| formula | symmetry | system | functional | remark | result | measured |
|---|---|---|---|---|---|---|
| double perovskite MgBa2TeO6 | - | - | PBEsol | doubtful | hole mass (harmonic mean over directions) 1.190 m_e | - |
| monoclinic Ag2CuAl | #15 | - | PBEsol | doubtful | energy relative to the Cm order with 100% unlike pairs 3.152 meV/atom | - |
| Na2PbSnO4 | P-6m2 | - | SevenNet-l3i5 (machine-learned potential) | - | volume 16.4 Å³ per atom | - |
| Ta2TiC3 | C2/m | -3% uniaxial strain along [100] | CHGNet 0.3.0 (machine-learned potential) | - | energy relative to the unstrained cell 7.986 meV/atom; uniaxial stress, positive in tension -8.126 GPa | - |
| monoclinic TiSiGe | #12 | +1.2% (001) biaxial strain | PET-OMat-S (machine-learned potential) | - | volume 15.6 Å³ per atom | - |
| orthorhombic ordered FeS0.25Te0.75 | #38 | - | LDA | - | net moment 0.97 μB per atom | - |
| hexagonal nickel germanide | #191 | - | AM05 | - | density of states within about 0.2 eV of the Fermi level 0.619 states/eV per atom | - |
| trigonal NbSi4C3Ge2 | #156 | 9 GPa | PBEsol | - | volume 12.9 Å³ per atom | - |
| orthorhombic BiTaSe4 | #65 | - | AM05 | - | density of states within about 0.2 eV of the Fermi level 0.231 states/eV per atom | - |
| tetragonal TiHfCN | #119 | - | rev-vdW-DF2 | doubtful: it includes the strain energy of another functional's geometry | energy of formation -1.53 eV per atom | - |
| InSb | P-6m2 | - | PBE | - | volume 27.7 Å³ per atom | InSb (F-43m): volume 33.85 Å³/atom (diffraction) |
| B1 potassium iodide | - | - | PBEsol | without LO-TO splitting | top optical phonon 99 cm⁻¹ | KI (Fm-3m): highest zone-centre phonon 101 cm⁻¹ (film, far-infrared transmission) |